| compound | symmetry | system | theory | remark | result | lab value |
|---|---|---|---|---|---|---|
| Ba2Zn(PO4)2 | P21/c | - | r2SCAN meta-GGA | - | formation energy per atom -2.8 eV/atom | - |
| corundum-type thallium(III) oxide | - | - | r2SCAN meta-GGA | - | formation energy per atom -0.8 eV/atom | Tl2O3 (Ia-3): formation enthalpy = -93.3 kcal/mol (298 K) |
| AgPt5Se8 | F-43m, #216 | - | r2SCAN meta-GGA | - | formation energy per atom -0.3 eV/atom | - |
| Al3ZnZr2 | R-3m, #166 | (10-11) surface | RPBE | on the Zr side of (10−11), next to Zr | dissociation barrier of adsorbed CO2 (RPBE) 0.28 eV | - |
| GaAl3O6 | P-1 | - | HSE06 hybrid DFT | - | calculated direct band gap 5.94 eV; calculated E_g (with SOC) 5.76 eV | GaAl3O6 (alloy, R-3c): band gap = 7.88 eV (film, XPS energy-loss onset) |
| Ba24O36RuZr5 | P-3, #147 | - | r2SCAN meta-GGA | - | density 6.11 g cm⁻³; decomposition energy ΔE_d (compound minus competing phases) 44 meV atom⁻¹; atomisation energy per atom 5.81 eV/atom | - |
| Cd2CuGaS4 | Pmn21, #31 | - | DD-r2SCANH with spin-orbit coupling | - | calculated band gap 2.2 eV | - |
| Sc2NiAl8 | P4/mmm | interstitial Mg | r2SCAN meta-GGA | - | binding energy of a single interstitial Mg atom -1.66 eV; single-Mg insertion potential -0.83 V; ΔV_rel(Mg_i) 12.9 Å3; change in total magnetic moment of the cell on adding one Mg atom 0.00 μB | - |
| Ag8La7O16Zr | Cm, #8 | - | r2SCAN meta-GGA | - | bulk modulus B 76 GPa | - |
| O7STe2 | Pmn21, #31 | - | r2SCAN+rVV10 | - | volume per atom 14 A^3/atom | volume = 14.33 Å³/atom (diffraction) |
| RhTe2 | Pa-3 | - | DFT (PBEsol) | - | net magnetic moment μ 0.0 μ_B/atom | - |
| In2Na2S6Si | Cc, #9 | - | r2SCAN meta-GGA | - | high-frequency dielectric constant ε_∞ (r2SCAN) 4.16 | - |
| Ge6O8Si | F-43m, #216 | - | HSE06 hybrid DFT | - | minimum direct CB1–CB2 splitting near the CBM (HSE06, up to 5 eV) 0.98 eV | - |
| CdCuO4V | Cmcm, #63 | - | r2SCAN meta-GGA | no self-trapped carrier was found | self-trapping energy E_ST of a hole 0.00 eV | - |
| As16FeSb16Sn16Zn15 | P1, #1 | - | r2SCAN+rVV10 | - | volume per atom 28 A^3/atom | - |
| Ruddlesden–Popper Sr3Ti2O7 | I4/mmm | - | HSE06 hybrid DFT | - | calculated band gap 3.5 eV | optical gap = 3.22 eV (taken as an indirect gap, at an unstated temperature, by photocurrent spectroscopy) |
| AgAlCdTe3 | Cm, #8 | - | a search for surface states (r2SCAN+rVV10) | - | calculated extension of empty surface states into the gap from the conduction band edge 0.00 eV; calculated energy by which filled surface states extend into the bandgap 0.00 eV; calculated combined extension of occupied and unoccupied surface states into the gap 0.00 eV | - |
| V2Mo13 | P-1 | - | r2SCAN meta-GGA | - | density 9.75 g cm⁻³; decomposition energy ΔE_d (compound minus competing phases) 1 meV atom⁻¹; atomisation energy per atom 5.55 eV/atom; D(E_F) 0.47 per eV per atom | - |
| B2Fe4MnSi | C2/m, #12 | - | r2SCAN meta-GGA | - | volume per atom 10 A^3/atom | - |
| RuTi3 | Immm, #71 | (112) surface | r2SCAN meta-GGA | - | surface formation energy 2.3 J/m2 | - |
| KRuP | P4/nmm | - | r2SCAN meta-GGA | - | D(E_F) 0.349 per eV per atom | - |
| AgLuSe2 | P212121, #19 | - | r2SCAN+rVV10 | - | bulk modulus B 62 GPa | - |
| AgTa2Te4 | C2/m, #12 | - | r2SCAN meta-GGA | - | volume per atom 26 A^3/atom | - |
| monobasic lead sulfate | C2/m, #12 | - | r2SCAN meta-GGA | - | net magnetic moment μ 0.0 μ_B/atom | - |